We ran rVV10 on PbO in Pnma, #62 (at 1 GPa) (remark: without LO-TO splitting) and found that its highest Γ-point phonon frequency is 471 1/cm.

We ran SevenNet-0 (machine-learned potential) on ZrCu2Ga in Fm-3m, #225 and found that its elastic modulus C11 is 118.8 GPa, its elastic modulus C12 is 135.5 GPa and its elastic modulus C44 is 0.46 GPa.

We ran DFT (PBEsol) on Ni3CuSn2 in P6/mmm, #191 and found that its volume per atom is 16 Å³ per atom.

We ran DFT (PBEsol) on Sr2CuZn in R3m, #160 and found that its electronic density of states near the Fermi level (within about 0.2 eV) is 0.664 states/eV per atom, its mean Fermi speed is 4.971 10⁵ m/s, its G_Hill is 9.50 GPa, its Young's modulus (Voigt–Reuss–Hill average) is 25.02 GPa, its elastic modulus C11 is 48.39 GPa and its elastic modulus C12 is 23.91 GPa.

When TaNi6Si4 in P-6m2, #187 is calculated with vdW-DF3-opt2, the volume per atom is 12 Å³ per atom.

We ran MACE-MPA-0 (machine-learned potential) on Cd3HgSb4AsP3 in Cm, #8 and found that its highest zone-center phonon frequency of the computed cell is 234.1 1/cm and its ΔH_mix relative to Cd3HgSb4As4 (R3m) and Cd3HgSb4P4 (R3m) is -1.455 meV per atom.

We ran vdW-DF-cx on CaSiF6 in Fm-3m and found that its volume per atom is 16 Å³ per atom.

When CuSn2GaO4 in C2/m, #12 (+1% uniaxial strain along [001]) is calculated with HSE06 hybrid DFT, the theoretical lowest direct bandgap is 2.444 eV, the strain energy is 0.721 meV per atom and the stress along the uniaxial loading direction (positive for tension) is 1.589 GPa.

We ran r2SCAN meta-GGA on CuIn4AlSe8 in P-42m, #111 and found that its minimum optical phonon frequency ω_min at the Γ point (imaginary modes negative) is 42.85 1/cm, its direction-averaged lattice contribution to the thermal conductivity at 300 K is 3.439 W/(m·K), its κph(300 K) perpendicular to the c axis is 3.620 W/(m·K), its lattice thermal conductivity κL along c at 300 K is 3.076 W/(m·K) and its orientation-averaged phonon thermal conductivity at 300 K for isotopically pure material is 3.472 W/(m·K).

When SnS2 in Pbcn is calculated with r2SCAN meta-GGA, the ρ_calc is 4.507 g/cc, the average nearest-neighbor distance is 2.527 Å, the lattice constant a is 5.851 Å, the lattice constant b is 7.226 Å, the unit-cell parameter c is 6.373 Å and the Sn-site bond length averaged over the 7 nearest neighbours is 2.751 Å. Experimentally, SnS2 (hexagonal, P-3m1) has a density of 4.5 g/cm³.

We ran DFT (PBEsol) on rocksalt MgTe and found that its volume per atom is 26 Å³ per atom. In experiments on MgTe (P63mc), the volume is 32.42 Å³/atom (diffraction).

We ran mBJ on CuAgIn2Se2Te2 in P1, #1 and found that its theoretical electronic band gap is 0.7 eV.

When Mo3Al2Cu3 in P-4m2, #115 is calculated with PET-OMat-S (machine-learned potential), the formation energy is 0.1 eV/atom.

When Sn3GeO4 in R3 is calculated with rMS-RPBEl, the volume per atom is 18 Å³ per atom.

When CsCaAs in P4/nmm, #129 is calculated with BEEF-vdW (remark: without LO-TO splitting), the highest Γ-point phonon frequency is 202 1/cm.

When 2H-WS2 in P63/mmc, #194 is calculated with HSE06+D3 (remark: without LO-TO splitting), the highest Γ-point phonon frequency is 460 1/cm. Experiment gives it a highest zone-centre phonon of 438.3 cm⁻¹ (powder, 300 K, infrared reflectance).

We ran r2SCAN meta-GGA on Rb2Na2SeTe in P4mm, #99 and found that its volume per atom is 34 Å³ per atom.

When NaLiHgF6 in P312, #149 is calculated with r2SCAN meta-GGA, the electronic density of states near the Fermi level (within about 0.2 eV) is 1.100 states/eV per atom.

When NbN in I41md (-2.4% biaxial strain in the (001) plane) is calculated with r2SCAN meta-GGA, the lattice constant a is 2.835 Å, the unit-cell parameter c is 10.42 Å, the ρ_calc is 8.477 g/cc, the average nearest-neighbor distance is 2.181 Å, the shortest Nb–neighbor distance in the first coordination shell is 2.181 Å and the largest Nb–ligand distance in the first coordination shell is 2.249 Å. When unstrained NbN (phase not stated) is measured, the density is 8470 kg/m³.

We ran r2SCAN+D3(BJ) on Pt4Se3S5 in P3m1, #156 (remark: without LO-TO splitting) and found that its highest Γ-point phonon frequency is 340 1/cm.

When KN3 in R-3m, #166 is calculated with mBJ, the effective mass of electrons is 1.84 mₑ.

When GaPOS3 in P1, #1 is calculated with DD-r2SCANH, the theoretical electronic band gap is 4.9 eV.

We ran r2SCAN+D3(BJ) on Y3ScS6 in Cm, #8 and found that its volume per atom is 24 Å³ per atom.

When In2PbGeI4Br2 in Cm, #8 is calculated with HISS, the orientationally averaged effective hole mass (harmonic average) is 0.649 mₑ and the highest zone-center phonon frequency of the computed cell is 161.3 1/cm.